KSb (P3121)
functional: HSEsol
net moment: 0.00 μB per atom

BaMnTc2O6 (Pmc21)
functional: r2SCAN+U
largest atomic moment: 4.32 μB
magnetisation: 0.00 T

HfCuAl (Imma, no. 74)
functional: r2SCAN
net moment: 0.31 μB per atom

CrI2 (C2/m)
functional: r2SCAN+rVV10
largest atomic moment: 3.68 μB
magnetisation: 0.00 T
lead of parallel spins over the best other order: -10 meV per magnetic atom
experiment: CrI2 (Cmc21): ordered moment = 2.95 μB (for Cr, 8 K, time-of-flight neutron powder diffraction)